Simulation summary

rhombohedral TaBiBa2O6 by PBEsol (remark: doubtful: the cells may differ in a second way, such as a distortion that only some of them made, so their differences needn't come from the stated change) -> calculated bandgap 2.46 eV [experiment: TaBiBa2O6 (R-3): band gap 3.2 eV (film, 40 nm, optical absorption)]
stannite HgCu2GeS4, shear strain of +2.25% between the [001] and [110] directions by HSE06 -> calculated bandgap 1.11 eV [experiment: unstrained HgCu2GeS4 (high-temperature orthorhombic, Pmn21): band gap 1.6 eV]
thallium cobalt trichloride (TlCoCl3) (P63/mmc, no. 194), (10-10)-plane biaxial strain: -1.6% by HSE06 (remark: doubtful) -> calculated bandgap 3.04 eV
Ti3HfSi2C6 (P3m1, no. 156), (0001)-plane biaxial strain: +0.75% by HSE06 -> calculated bandgap 1.48 eV
HgCdSeTe (Pm, no. 6), under uniaxial strain of +1.6% in the [001] direction, other dimensions fixed by sX-LDA -> calculated bandgap 0.26 eV
rhombohedral silver fulminate (AgNCO), 12 GPa by PBE0 -> calculated bandgap 4.99 eV
Ca4CsP2As (P4/mmm, no. 123) by LDA -> calculated bandgap 0.52 eV
IrCo2V3 (C2/m, no. 12) by rVV10 -> calculated bandgap 0.00 eV
orthorhombic nickel monosilicide (Pnma, no. 62), uniaxially strained by -1% along [001] by HSE06 -> calculated bandgap 0.00 eV [experiment: unstrained NiSi (Pnma): band gap 0 eV (metallic, no gap)]
ZnLi2 (Cmcm, no. 63) by PBEsol -> calculated bandgap 0.00 eV
Ag8TiZrSc2 (I4/mmm, no. 139) by HSEsol -> calculated bandgap 0.00 eV
ordered InSb0.75P0.25 (Cm, no. 8), under uniaxial strain of +2% in the [001] direction, other dimensions fixed by HSE06 -> calculated bandgap 0.00 eV
Pb2SnSSe2 (P-3m1) by WC -> calculated bandgap 0.00 eV
NbRbS3 (Amm2, no. 38) by HSE06 -> calculated bandgap 0.56 eV
Pb2SnBr6 (R-3m) by RS-DDH -> calculated bandgap 3.27 eV
Cs2SiP2 (Ibam, no. 72) by HSE06 -> calculated bandgap 2.02 eV
Al2SSe2 (Cc, no. 9), in the unit cell of Ga2SSe2 by PBE0 -> calculated bandgap 4.37 eV
IrAgS2 (R-3m, no. 166) by HSE06 -> calculated bandgap 1.36 eV
InPdTa (Cmcm, no. 63) by PBEsol+DMFT -> calculated bandgap 0.00 eV
ordered SrSe0.8Te0.2 (Immm, no. 71), in the unit cell of Ba5Se4Te by DD-r2SCANH -> calculated bandgap 3.73 eV
PtPd2Zn (Pmmm) by HSE06 -> calculated bandgap 0.00 eV
CrNbN (P4/nmm, no. 129) by HISS -> calculated bandgap 0.00 eV
IrAsSe (P213) by DD-RSH-CAM -> calculated bandgap 2.11 eV
BaHfN2 (P4/nmm) by DD-r2SCANH -> calculated bandgap 2.50 eV [experiment: band gap 2.17 eV (polycrystal, optical absorption edge)]
cubic double perovskite Sr2MnWO6 (Fm-3m) by HSE06 -> calculated bandgap 2.08 eV
Sc2Se2Te (Immm, no. 71) by LDA -> calculated bandgap 0.60 eV
zirconium carbosulfide MAX phase, (10-10)-plane biaxial strain: +1.5% by HSE03 -> calculated bandgap 0.00 eV [experiment: unstrained Zr2CS (211 MAX phase, hexagonal, P63/mmc): band gap 0 eV (metallic, no gap)]
Nb5VN3 (Cm, no. 8) by HSE06 -> calculated bandgap 0.00 eV
ordered Cd0.5Hg0.5S (Pmc21, no. 26) by HSE03 -> calculated bandgap 1.09 eV
Ag3Pd4 (I4/mmm, no. 139), in the unit cell of Au4Ag3 by HISS -> calculated bandgap 0.00 eV
TiF2 (R3m) by HSE06+D3 -> calculated bandgap 2.23 eV
Co2ZrAs2 (I4/mmm, no. 139) by BLYP -> calculated bandgap 0.00 eV